Simulation summary

1. MnIrB2P2 [P1]: PET-OMat-S (machine-learned potential) (remark: doubtful) volume per atom 11.3 Å^3/atom
2. InGaPSb [No. 25], biaxially strained by -1.6% in the (001) plane: CHGNet 0.3.0 (machine-learned potential) (remark: doubtful: it relaxed to a cell whose proportions differ from the given one's by over 8%) volume per atom 27.1 Å^3/atom
3. VTiSSe3 [Pm]: PBE+D3(BJ) volume per atom 19.0 Å^3/atom
4. PbCaZrNbO6 [No. 216]: SevenNet-l3i5 (machine-learned potential) volume per atom 14.1 Å^3/atom
5. Ga2AlBP4 [Pm]: MACE-MPA-0 (machine-learned potential) volume per atom 18.6 Å^3/atom
6. monoclinic barium bismuthate [No. 12], -0.5% axial strain in the [010] direction: r2SCAN volume per atom 16.5 Å^3/atom [lab value: unstrained BaBiO3 (C2/m): volume = 16.42 Å³/atom (diffraction)]
7. PtNiGeSi [Pmn21]: MACE-MPA-0 (machine-learned potential) volume per atom 14.6 Å^3/atom
8. In4Ga3As7 [R3m], R3m order with 29% unlike pairs: PET-OMAD-S+D3(BJ) (machine-learned potential) volume per atom 25.1 Å^3/atom
9. In2GaPAs2 [No. 44], biaxially strained by +1.5% in the (100) plane: PBE volume per atom 27.1 Å^3/atom
10. α-germanium telluride [No. 160], biaxially strained by +1.5% in the (0001) plane: LDA volume per atom 25.8 Å^3/atom [lab value: unstrained GeTe (Fm-3m): volume = 27.16 Å³/atom (diffraction)]
11. LiZnF3 [No. 221]: PBE volume per atom 9.6 Å^3/atom
12. alpha-TiNBr [Pmmn], -1.5% biaxial strain in the (001) plane: PET-OMAD-S+D3(BJ) (machine-learned potential) volume per atom 16.7 Å^3/atom [lab value: unstrained TiNBr (Pmmn): volume = 18.26 Å³/atom (diffraction)]